DFT results

## GaCl (Cmcm), +0.8% uniaxial strain along [001]
optB88-vdW results
V/N: 25.7 Å³ per atom

## mercury(II) cyanamide (HgCN2) (P2_1/c)
rVV10 results
V/N: 15.7 Å³ per atom
lab value: volume = 15.25 Å³/atom (diffraction)

## pyrochlore lanthanum zirconate
MACE-MPA-0 (machine-learned potential) results
V/N: 14.7 Å³ per atom
lab value: volume = 14.35 Å³/atom (diffraction)

## Mo4Ru (I4/m)
PBEsol results
V/N: 15.0 Å³ per atom

## Cd5Sn3Se8 (R-3m), (0001)-plane biaxial strain: +1.5%
optPBE-vdW results
V/N: 26.0 Å³ per atom

## dititanium oxide (Ti2O) (P4_2/mnm)
SevenNet-l3i5 (machine-learned potential) results
V/N: 12.3 Å³ per atom

## SnGeN2 (P63/mmc)
PBEsol results
V/N: 13.6 Å³ per atom

## Ca6S5 (C2/m)
LDA results
V/N: 23.7 Å³ per atom

## Hf3FeCo2Pt6 (C2/m)
r²SCAN results
V/N: 15.2 Å³ per atom

## monoclinic aluminium niobate (C2/m)
SevenNet-l3i5 (machine-learned potential) results
V/N: 12.2 Å³ per atom

## FrRbSe4 (C2/m)
SG4 results
V/N: 33.3 Å³ per atom

## La3Y3Mg2InAl3 (Imm2)
r²SCAN results
V/N: 27.2 Å³ per atom

## CsRb2KH4 (P4/mmm), (001)-plane biaxial strain: -3%
N12 results
V/N: 26.2 Å³ per atom

## InAl2P3 (I-4m2)
PET-OMat-S (machine-learned potential) results
V/N: 22.5 Å³ per atom

## MoPt2-type VPt2, (001)-plane biaxial strain: +2%
PBEsol results
V/N: 14.5 Å³ per atom
lab value: unstrained VPt2 (Immm): volume = 14.39 Å³/atom (diffraction)

## AgScAu2Si2 (Amm2)
PET-MAD-S 1.6 (machine-learned potential) results
V/N: 17.4 Å³ per atom

## rhombohedral BTO, [11-20] axis strained uniaxially by +2.25%
optB86b-vdW results
V/N: 13.1 Å³ per atom
lab value: unstrained BaTiO3 (R3m): volume = 12.84 Å³/atom (diffraction)

## MgLa2GaN (P4/mmm)
SevenNet-l3i5 (machine-learned potential) results
V/N: 22.9 Å³ per atom

## SrO4 (P2/m)
PBEsol results
V/N: 14.7 Å³ per atom

## TaTiMo10 (P-1)
EAM (force field) results
V/N: 15.9 Å³ per atom

## Sn3MgO4 (Amm2)
rVV10 results
V/N: 18.5 Å³ per atom

## Zr5Ru3 (P4/mmm)
LDA results
V/N: 17.7 Å³ per atom

## V2Co3 (I4/mmm), under an applied pressure of 16 GPa
AM05 results
V/N: 10.4 Å³ per atom

## CuO (P42/mmc)
PET-MAD-S 1.6 (machine-learned potential) results
V/N: 10.7 Å³ per atom
lab value: CuO (C2/c): volume = 10.13 Å³/atom (diffraction)